[M11] silica in R32, external pressure of 20 GPa: theoretical minimum direct energy gap = 11.71 eV [expt.: SiO2 (P42/mnm) at ambient pressure: optical gap = 8.75 eV (single crystal, 290 K, optical absorption threshold)]
[DD-RSH-CAM+SOC] bismuth metasilicate in Cmc21, applied [001]–[010] shear of +2.4%: theoretical band gap Eg = 4.67 eV
[r2SCAN+rVV10] LaNi4Zn2 in I4/mmm: density of states N(E) averaged over approximately EF ± 0.2 eV = 0.671 states/eV per atom
[HSE] chromium disilicide in P4/mmm (remark: not the ground state): density of states N(E) averaged over approximately EF ± 0.2 eV = 0.198 states/eV per atom, spin polarisation in the vicinity of the Fermi level = -60.53 %, arithmetic mean of the Voigt and Reuss shear moduli = 109.7 GPa, VRH-averaged elastic modulus E = 266.1 GPa, elastic modulus C11 = 283.4 GPa, elastic modulus C12 = 63.39 GPa [expt.: CrSi2 (P6222): shear modulus = 153.3 GPa (single crystal), Young's modulus = 354.6 GPa (single crystal)]
[HSE06+D3] chlorine in Cmce, external pressure of 2 GPa (remark: without LO-TO splitting): highest phonon wavenumber at q = 0 (without LO–TO splitting) = 553 cm^-1 [expt.: Cl (Cmce) at ambient pressure: highest zone-centre phonon = 540 cm⁻¹ (15 K, Raman spectroscopy)]
[HSE] TiCaB4 in P6/mmm: formation enthalpy = -0.62 eV per atom
[SCAN+rVV10] Ga4TeSeS2 in Cm: formation enthalpy = -0.58 eV per atom
[r2SCAN+D3(BJ)+SOC] zirconium disulfide in R-3m: cell volume per atom = 23.3 Å³/atom